Simulation summary

- tetragonal Mg4P2Se in P4/mmm, neutral Se_i center, 28-atom cell: rSCAN density of states within about 0.4 eV of the Fermi level 0.326 states/eV per atom
- palladium, (111) surface, 9.1 Å film: DFT (PBE) surface energy 1.34 J/m² [observed: Pd (fcc, Fm-3m): mean surface energy 2.1 J/m²]
- orthorhombic As2GeK2 in Ibam, Se_As center, 12.5% Se: DFT (PBEsol) lattice constant a 6.960 Å, lattice constant b 13.27 Å, lattice constant c 6.549 Å, mean distance from the doped site to its 2 nearest neighbours 2.649 Å, change in volume per atom 0.180 %
- TaW in P2/m, (010) surface, 15.9 Å film: DFT (r2SCAN) surface energy 3.03 J/m²
- TaNbN2 in Imm2: DFT (PBEsol) calculated band gap 0.39 eV
- TiRh in R-3m, (11-20) surface, 10.2 Å film: vdW-DF-cx density of states within about 0.2 eV of the Fermi level 1.064 states/eV per atom
- rhombohedral As3Ga4P in R3m, (11-20) surface, 10.1 Å film: HSE03 ionization potential 5.34 eV
- monoclinic GeS3Se3Sn2 in Cm, isolated sheet, 2 layers: DFT (r2SCAN) (remark: doubtful) ionization potential 6.00 eV
- rhombohedral AlInTe3 in R-3: rev-vdW-DF2 (remark: doubtful) density of states within about 0.4 eV of the Fermi level 0.080 states/eV per atom
- HfTi3Si8 in C222, neutral Ti vacancy (site 1 of 2), 24-atom cell: DFT (LDA) density of states within about 0.4 eV of the Fermi level 0.439 states/eV per atom
- trigonal CMoNNb in P3m1: DFT (PBE) formation energy -0.45 eV per atom
- rhombohedral SSeTi in R3m, isolated sheet, 3 layers: DFT (r2SCAN) (remark: doubtful: the smearing may have much effect on the result) electron affinity 5.99 eV
- orthorhombic AlIn3Pt2 in Cmmm: DFT (PBEsol) (remark: without LO-TO splitting) highest zone-center phonon frequency 259 cm⁻¹
- Nb2W2S5Te3 in Cm: PET-OMat-S (machine-learned potential) (remark: doubtful: it includes the strain energy of another functional's geometry) formation energy -0.66 eV per atom
- tetragonal BiLaOSe2 in P4/nmm, (100) surface, 4.1 Å film: DFT (PBEsol) ionization potential 5.37 eV
- tetragonal Ba2S6Sc2Sr in I4mm: PET-MAD-S 1.6 (machine-learned potential) shear modulus (Hill average) 23.39 GPa, Young's modulus (Hill average) 60.98 GPa, highest zone-centre vibration of the computed cell 434.3 cm⁻¹
- SnGe4Si in P3m1: PET-OMat-S+D3(BJ) (machine-learned potential) formation energy 0.06 eV per atom
- HfSeTe, Sb substituting for Se in a sheet, 25% Sb: RPBE density of states within about 0.4 eV of the Fermi level 0.258 states/eV per atom
- GeSe2Sn, isolated sheet: r²SCAN+rVV10 electron affinity 3.92 eV
- trigonal SSeSn in P3m1, As_S center (site 3 of 3), 1 in 12: DFT (LDA) calculated widest gap near the Fermi level 0.275 eV, calculated gap between filled and empty levels 0.000 eV [observed: SSeSn (alloy, P-3m1): band gap 1.59 eV (nanostructure, diffuse reflectance)]
- rhombohedral Cl2N2NbSb in R3m: PBE+D3(BJ) (remark: without LO-TO splitting) highest zone-center phonon frequency 593 cm⁻¹
- tetragonal Co2PdPtSi2 in P-4m2, Zn_Pd center, 1 in 4: SCAN (remark: doubtful: it includes the strain energy of another functional's geometry) substitution energy 0.71 eV
- monoclinic Cl2NbS2 in C2/m, isolated sheet, 1 layer: hybrid DFT (HSE06) (remark: doubtful: the step to a band edge, which was taken from another method's bands, may not hold here) calculated band gap 2.68 eV [observed: bulk Cl2NbS2 (C2/m): band gap 1.89 eV (single crystal, 298 K, indirect, optical absorption)]
- triclinic AsH5O10P2 in P-1: DFT (LDA) calculated band gap 4.09 eV
- AlBNP in Cm, (010) surface, 7.7 Å film: PBE+D3(BJ) (remark: doubtful: it includes the strain energy of another functional's geometry) surface energy 0.98 J/m²
- Ga3Al4As7 in Cm, Sn substituting for Ga (site 2 of 3), 1 in 9: DFT (PBE) calculated widest gap near the Fermi level 0.626 eV, calculated gap between filled and empty levels 0.000 eV
- ScGa2AlO6 in Cm: DFT (LDA) formation energy -2.89 eV per atom
- Ga2SeS in P-6m2, Br substituting for Se, 1 in 8: PET-OMat-S+D3(BJ) (machine-learned potential) substitution energy 0.20 eV
- MoS3TeW, isolated sheet: DFT (PBE) energy of mixing from WMoTe4 and WMoS4 as such sheets -38.98 meV/atom
- tetragonal Pt8Ti in I4/mmm, (001) surface, 7.9 Å film: MEAM (force field) surface energy 2.52 J/m²
- Pb5S3Te2 in R-3m, (11-20) surface, 6.5 Å film: DFT (LDA) (remark: doubtful: it includes the strain energy of another functional's geometry) surface energy 0.71 J/m²
- Ge in P43212, (001) surface, 5.3 Å film, hydrogen-capped: DFT (LDA) (remark: doubtful: it includes the strain energy of another functional's geometry) surface energy relative to the bulk and H2 molecules 0.186 J/m²